DFT results

compound & symmetry & system & theory & volume [Å³/atom] & measured \\
\hline
AgAlTe2 & Pmn21 & -1.6% biaxial strain in the (100) plane & r²SCAN & 31 & unstrained AgAlTe2 (I-42d): volume = 29.31 Å³/atom (diffraction) \\
AlLaSi & P6_3/mmc, #194 & - & GGA-PBEsol & 22 & - \\
SrPbHf2O6 & Imm2 & - & BEEF-vdW & 14 & - \\
graphite (C) & P6_3/mmc, #194 & +2% axial strain in the [1-100] direction & r²SCAN+rVV10 & 9 & unstrained C (P63/mmc): volume = 8.82 Å³/atom (diffraction) \\
B3CV6 & Amm2, #38 & - & r²SCAN & 10 & - \\
HfO8PbZr2 & I-42m, #121 & - & r²SCAN+rVV10 & 12 & - \\
Nb3Sn2V & Amm2, #38 & - & PET-OMat-S (machine-learned potential) & 19 & - \\
Ta2ZrSi6 & C222 & - & DFT-LDA & 15 & - \\